First-principles data

When normal spinel MgAl2O4 (-0.5% equibiaxial strain in (110)) is calculated with DFT (PBEsol), the volume is 9.4 Å3/atom. In the lab, unstrained MgAl2O4 (Fd-3m) shows a volume of 9.45 Å³/atom (diffraction).
When Hf3SiO [Cmcm] (at 1.5 GPa) is calculated with DFT (PBEsol), the volume is 15.3 Å3/atom.
We ran HSE06 hybrid DFT on Ca5Ga4Pb [P4/mmm, tetragonal] and found that its volume is 25.9 Å3/atom.
When COTe [R3m, rhombohedral] is calculated with HSE06+D3, the volume is 30.2 Å3/atom.
When CsHgGaF6 [P312, trigonal] is calculated with HSE06 hybrid DFT, the volume is 20.2 Å3/atom.
When Nb2Mn3Rh [P6_3/mmc, hexagonal] is calculated with PET-OMat-S (machine-learned potential), the volume is 13.7 Å3/atom.
When Cd4S2SeTe [P3m1, trigonal] ([0001] axis strained uniaxially by -1%) is calculated with MACE-MPA-0 (machine-learned potential), the volume is 29.7 Å3/atom.
We ran PET-OMat-S (machine-learned potential) on Mn7Pd9 [I4/mmm, tetragonal] (external pressure of 3 GPa) (remark: not the ground state) and found that its volume is 14.8 Å3/atom.
We ran DFT (PBEsol) on Cs3RbF4 [Im-3m, cubic] and found that its volume is 22.2 Å3/atom.
We ran PET-OMAD-S (machine-learned potential) on La4RhAg2In [R-3m, rhombohedral] (+3% equibiaxial strain in (0001)) and found that its volume is 27.1 Å3/atom.
When Li12As2BiP [Imm2, orthorhombic] ([010] axis strained uniaxially by -1.2%) is calculated with PET-OMAD-S (machine-learned potential), the volume is 16.3 Å3/atom.
We ran DFT (PBEsol) on Pt2NiSn [P4/mmm, tetragonal] and found that its volume is 15.0 Å3/atom.
We ran SCAN0 on AlAsO4 [C222_1, orthorhombic] and found that its volume is 15.2 Å3/atom. Measurements on AlAsO4 (P3121) find a volume of 13.68 Å³/atom (diffraction).
We ran DFT (PBEsol) on Co10NiPtAl4 [Imm2] (-3% uniaxial strain along [100]) and found that its volume is 11.2 Å3/atom.
When Ag3InGa2Se6 [I-4] is calculated with DFT (PBEsol), the volume is 25.3 Å3/atom.
When Ba2SrAl2SnO9 [P-3m1, trigonal] (+1.5% equibiaxial strain in (0001)) is calculated with r2SCAN meta-GGA, the volume is 12.6 Å3/atom.